r²SCAN gives SnGeSi6 (R3m) a softest optical mode frequency at q = 0 (negative if unstable) of 96.35 cm-1. PBE+D3 gives GaAlP₂ (P3m1) (ε = +1.5% along [112̄0], all other strain components zero) a directionally averaged hole effective mass (harmonic mean) of 0.310 m_0, an energy difference ΔE with respect to the unstrained lattice of 2.173 meV atom⁻¹ and a uniaxial tensile stress (negative in compression) of 2.213 GPa. PBEsol gives Al₂Sc₃N₅ (Immm) a computed E_gap of 0.5 eV. PBE gives Ge3Si13 (Cm) (-0.8% biaxial strain in the (001) plane) a lattice parameter along the a axis of 12.85 angstrom, a cell parameter along the b axis of 3.878 angstrom, a cell parameter along the c axis of 13.58 angstrom, a density ρ of 2.903 g/cc, an average distance from each atom to its closest neighbor of 2.368 angstrom and a shortest Ge nearest-neighbour distance of 2.404 angstrom. PBE gives CaCo₄O₈ (R3̄m) a lattice parameter along the a axis of 5.665 angstrom, a cell parameter along the c axis of 16.44 angstrom, a density ρ of 4.402 g/cc and an average distance from each atom to its closest neighbor of 1.936 angstrom. PBEsol predicts that ZrTiSi₂ (Pmmn) has a density ρ of 5.009 g/cc, an average distance from each atom to its closest neighbor of 2.604 angstrom, a lattice parameter along the a axis of 3.670 angstrom, a cell parameter along the b axis of 7.449 angstrom, a cell parameter along the c axis of 4.737 angstrom and an average Si-site bond length (8 nearest neighbors) of 2.663 angstrom. PBEsol predicts that PbSi2C3 (P63mc) has a directionally averaged hole effective mass (harmonic mean) of 0.503 m_0. PET-OMat-S (machine-learned potential) predicts that pyrochlore Y₂Hf₂O₇ (Fd3̄m) (uniaxially strained by +1% along [110]) has a cell volume per atom of 13 Å3/atom. LDA gives Mg₂CdHg₂Te₅ (I4̄m2) (+3% (110) biaxial strain) a cell volume per atom of 34 Å3/atom. SevenNet-0 (machine-learned potential) gives Au₄In₇Sb (R3m) (remark: without LO-TO splitting) a top zone-centre optical mode of 106 cm-1. PET-OMAD-S (machine-learned potential) predicts that Au₂PdIn₃Sn₆ (Cm) (+1.5% (100) biaxial strain, out-of-plane dimension fixed) has an energy difference ΔE with respect to the unstrained lattice of 4.185 meV atom⁻¹ and a mean in-plane normal stress in the tension-positive convention of 1.742 GPa. PBE gives NiGaZn2 (P4/mmm) (+0.5% biaxial strain in the (001) plane) (remark: doubtful) a mean carrier speed at the Fermi energy of 6.854 10⁵ m/s and an energy difference ΔE with respect to the unstrained lattice of 0.092 meV atom⁻¹. PBEsol+D3(BJ) gives trigonal Te (remark: without LO-TO splitting) a top zone-centre optical mode of 128 cm-1. In the lab, it shows a highest zone-centre phonon of 141 cm⁻¹ (Raman at room temperature). PBEsol predicts that ZrRuSi₂ (Pmc2₁) has a mean density of states in a window of roughly ±0.2 eV centred on EF of 0.471 states/eV per atom. PBE gives BeAl (Pm3̄m) a mean density of states in a window of roughly ±0.2 eV centred on EF of 0.304 states/eV per atom and a mean carrier speed at the Fermi energy of 15.04 10⁵ m/s. PBE predicts that a 2D sheet of TaAsCl (uniaxial Δa/a0 = +1.6%, with a the shortest lattice vector) (remark: doubtful: the cells may differ in a second way, such as a distortion that only some of them made, so their differences needn't come from the stated change) has a softest optical mode frequency at q = 0 (negative if unstable) of 87.64 cm-1.